DFT results

According to GFN1-xTB (tight binding), tetragonal NiCo₂Si₆ (space group I4/mmm) (-2% (001) biaxial strain) has an energy relative to the unstrained structure of 4.207 meV per atom and a mean in-plane normal stress in the tension-positive convention of -2.172 GPa.

At the optB86b-vdW level, trigonal CoMnAsCl (space group P3m1) (under an applied pressure of 4 GPa) shows a net spin moment of 0.60 Bohr magnetons per atom.

At the GGA-PBE level, rhombohedral AlGaS₃ (space group R-3) shows a directionally averaged hole effective mass (harmonic mean) of 0.639 m0.

According to GGA-PBEsol, LuVCd (space group I4mm) (remark: not the ground state) has a calculated band gap of 0.00 eV.

At the revPBE level, monoclinic Ga₄In₂P₅As (space group Cm) (-1.2% axial strain in the [100] direction) shows a directionally averaged hole effective mass (harmonic mean) of 0.224 m0.

At the GGA-PBEsol level, hexagonal Pd₅Ca (space group P6/mmm) (-0.8% (0001) biaxial strain) shows a unit cell dimension a of 5.215 angstrom, a c of 4.411 angstrom, a ρ_calc of 9.145 g/cc, a mean NN distance of 2.696 angstrom, a d_min(Ca–first shell) of 3.011 angstrom and a maximum distance from Ca to its first-shell neighbors of 3.415 angstrom. In experiments on unstrained Pd5Ca (P6/mmm), a = 5.147, c = 4.224 Å (diffraction).

At the GFN1-xTB (tight binding) level, gamma-silver iodide (-3% (001) biaxial strain) shows a mean atomic volume of 35.4 Å³/atom. Measurements on unstrained AgI (F-43m) find a volume of 34.31 Å³/atom (diffraction).

At the GGA-PBEsol level, SiGe (space group P-6m2) shows a bulk modulus of 81 GPa.